Formula & Space group & Case & experiment & Functional & Remark & Result \\
\hline
AgAl & R-3m & - & - & SevenNet-0 (machine-learned potential) & - & volume per atom 17.0 Å3/atom \\
ZrS2 & P21/c & +2.4% biaxial strain in the (001) plane, other dimensions held & - & MACE-MPA-0+D3(BJ) (machine-learned potential) & - & total energy per atom referenced to zero strain 14.57 meV per atom; average of the two in-plane principal stresses (tension taken as positive) 4.708 GPa \\
ZrTiN$_{2}$ & P4/mmm & - & - & DFT (PBE) & - & average DOS within approximately ±0.2 eV of the Fermi level 0.407 states/eV per atom; mean Fermi speed 7.434 10⁵ m/s \\
rhombohedral aluminum chloride & R-3c, no. 167 & - & - & PBE+D3(BJ) & - & ε$_{∞}$ (isotropic average) 3.679 \\
CoPtNi$_{4}$Cu$_{2}$ & P3m1 & at 2.5 GPa & - & DFT (PBEsol) & - & volume per atom 11.3 Å3/atom \\
LiCo$_{4}$PBi$_{2}$ & P4/mmm & - & - & PET-OMat-S (machine-learned potential) & - & C$_{11}$ 101.0 GPa; C$_{12}$ 62.88 GPa; C$_{13}$ 25.68 GPa; C$_{33}$ 103.5 GPa; C$_{44}$ -4.21 GPa \\
GaSbSeTe$_{2}$ & - & freestanding sheet & - & vdW-DF & doubtful & valence band maximum below the vacuum level 5.05 eV \\
MnSe & P6$_{3}$/mmc & - & - & SCAN & - & maximum local spin moment 4.194 Bohr magnetons \\
CoCu$_{3}$ & R-3m & - & - & PET-OMat-S (machine-learned potential) & - & formation energy 0.07 eV per atom \\
Ti$_{2}$VS$_{2}$Se$_{4}$ & P3m1 & - & - & LAK & - & net magnetization 0.12 Bohr magnetons per atom \\
Zr5WN6 & C2/m & - & - & DFT (PBEsol) & - & formation energy -1.65 eV per atom \\
Si$_{4}$C$_{3}$Ge & Pmm2 & - & - & DFT (LDA) & - & volume per atom 13.1 Å3/atom \\
In$_{3}$AlSb$_{4}$ & Pm & +2% strain along the [100] axis, no transverse cell relaxation & - & SevenNet-l3i5 (machine-learned potential) & - & total energy per atom referenced to zero strain 2.365 meV per atom; axial stress under uniaxial loading (tensile positive) 1.075 GPa \\
Ni3Pt2Mn & P4/mmm & - & - & PET-OMat-S (machine-learned potential) & without LO-TO splitting & top zone-centre optical mode 255 cm-1 \\
CrFeNi$_{2}$ & Pmmm & under biaxial strain of -1.6% in the (001) plane & - & DFT (PBE) & - & largest Ni–ligand distance in the first coordination shell 2.514 angstrom; perpendicular strain ε$_{⊥}$ along the (001) normal 0.912 % \\
rocksalt HfN & - & - & C44 = 150 GPa (rock salt), Poisson's ratio = 0.28 (sound velocity), Debye temperature = 421 K (calorimetric) & DFT (PBEsol) & - & C$_{44}$ 127.0 GPa; ν$_{H}$ 0.254; longitudinal wave speed c$_{L}$ in a polycrystal 6.093 km/s; polycrystalline transverse sound velocity 3.500 km/s; elastic Debye temperature θ$_{D}$ 515.5 K \\
wurtzite AlN & P63mc & +1% biaxial strain in the (0001) plane & unstrained AlN (P63mc): band gap = 6.19 eV (7 K) & HSE06@PBE & - & calculated E$_{g}$ 5.32 eV \\
PbSi5C5Sn & P3m1 & - & - & rev-vdW-DF2 & - & average DOS within approximately ±0.4 eV of the Fermi level 0.125 states/eV per atom \\
Hf$_{6}$C$_{5}$ & C2/m & lattice fixed to that of Nb$_{6}$C$_{5}$ & - & DFT (PBE) & - & average DOS within approximately ±0.4 eV of the Fermi level 0.209 states/eV per atom \\
InGaNAs & R3m & +2.4% biaxial strain in the (0001) plane, other dimensions held & - & DFT (PBE) & - & average nearest-neighbor distance 2.297 angstrom; minimum first-shell coordination distance d$_{min}$ of As 2.554 angstrom; largest As–ligand distance in the first coordination shell 2.588 angstrom \\
Ca3PF3 & Pm-3m & - & - & SevenNet-0 (machine-learned potential) & - & longitudinal wave speed c$_{L}$ in a polycrystal 6.566 km/s; polycrystalline transverse sound velocity 3.705 km/s; elastic Debye temperature θ$_{D}$ 440.1 K \\
Tl$_{3}$ClBr$_{2}$ & P-6m2 & - & - & DFT (PBE) & - & CBM effective mass 0.29 m0 \\
InGa$_{2}$AlO$_{6}$ & R3 & - & - & DFT (PBE) & - & directionally averaged hole effective mass (harmonic mean) 1.681 m0 \\
Co$_{6}$AsP & C2 & under biaxial strain of -1% in the (010) plane & - & DFT (PBEsol) & - & average DOS within approximately ±0.4 eV of the Fermi level 1.108 states/eV per atom; degree of spin polarisation around E$_{F}$ -48.83 %; maximum local spin moment 1.332 Bohr magnetons; total energy per atom referenced to zero strain 1.997 meV per atom; average of the two in-plane principal stresses (tension taken as positive) -3.058 GPa \\
NiO & Fm-3m & - & ordered moment = 1.9 μB (for Ni) & AM05 & not the ground state & average DOS within approximately ±0.2 eV of the Fermi level 0.983 states/eV per atom; mean Fermi speed 4.036 10⁵ m/s; degree of spin polarisation around E$_{F}$ -3.26 %; maximum local spin moment 0.156 Bohr magnetons \\
CdSnPSb & R3m & - & - & PW91 & - & volume per atom 31.8 Å3/atom \\
CoSe & P63/mmc & -3.6% uniaxial strain along [0001], other dimensions held & - & DFT (PBE) & - & calculated E$_{g}$ 0.00 eV \\
CdZn$_{5}$O$_{6}$ & P3m1 & under biaxial strain of -0.5% in the (0001) plane & - & DFT (PBE) & - & lattice parameter a 3.314 angstrom; lattice parameter c 16.44 angstrom; density ρ 5.685 g/cc; average nearest-neighbor distance 2.011 angstrom; minimum first-shell coordination distance d$_{min}$ of Zn 1.975 angstrom; largest Zn–ligand distance in the first coordination shell 2.019 angstrom \\
NaInS$_{2}$ & Pna2$_{1}$ & - & - & DFT (r2SCAN) & - & calculated E$_{g}$ (direct) 2.612 eV \\
Al4NPAs2 & R3m & - & - & PET-OMat-S (machine-learned potential) & - & formation energy -0.47 eV per atom \\
BaCoSi & P21/c & - & - & DFT (PBE) & - & maximum local spin moment 0.000 Bohr magnetons \\
CdMn3Te4 & P-3m1 & no spin & - & vdW-DF-C09 & doubtful: it includes the strain energy of another functional's geometry & energy relative to the FM-initialized state 436.7 meV per Mn atom \\